[WC] In2Ga4PBi5 (P3m1): volume = 32.1 Å³/atom
[PET-OMat-S (machine-learned potential)] tetragonal KAuS2 (P4/mbm, no. 127): volume = 26.0 Å³/atom
[CHGNet 0.3.0 (machine-learned potential)] cubic rubidium auride (Fm-3m, no. 225): volume = 44.7 Å³/atom; vs expt.: RbAu (Pm-3m): volume = 34.64 Å³/atom (diffraction)
[PET-MAD-S 1.6 (machine-learned potential)] orthorhombic Ru7Rh (Cmm2, no. 35): volume = 13.5 Å³/atom
[PBEsol] hexagonal LaPdSi (P-6m2, no. 187), uniaxial [1-100] strain of +2.4%: volume = 21.8 Å³/atom
[r2SCAN-L] hexagonal Au3Si (P63/mmc, no. 194): volume = 17.8 Å³/atom
[r2SCAN] rhombohedral NaTaN2 (R-3m, no. 166): volume = 11.9 Å³/atom
[MACE-MPA-0 (machine-learned potential)] monoclinic PtAg3 (C2/m, no. 12): volume = 17.2 Å³/atom